DFT results

[PET-MAD-S 1.6+D3(BJ) (machine-learned potential)] MgS3Se2Zn4 (space group R3m) (remark: without LO-TO splitting): top optical phonon = 378 cm-1
[PET-OMat-S+D3(BJ) (machine-learned potential)] tetragonal PTO (space group P4mm), -1.6% uniaxial strain along [110] (remark: without LO-TO splitting): top optical phonon = 704 cm-1; vs measured: unstrained PbTiO3 (tetragonal perovskite, P4mm): highest zone-centre phonon = 626.8 cm⁻¹ (ceramic, 300 K, unpolarised Raman)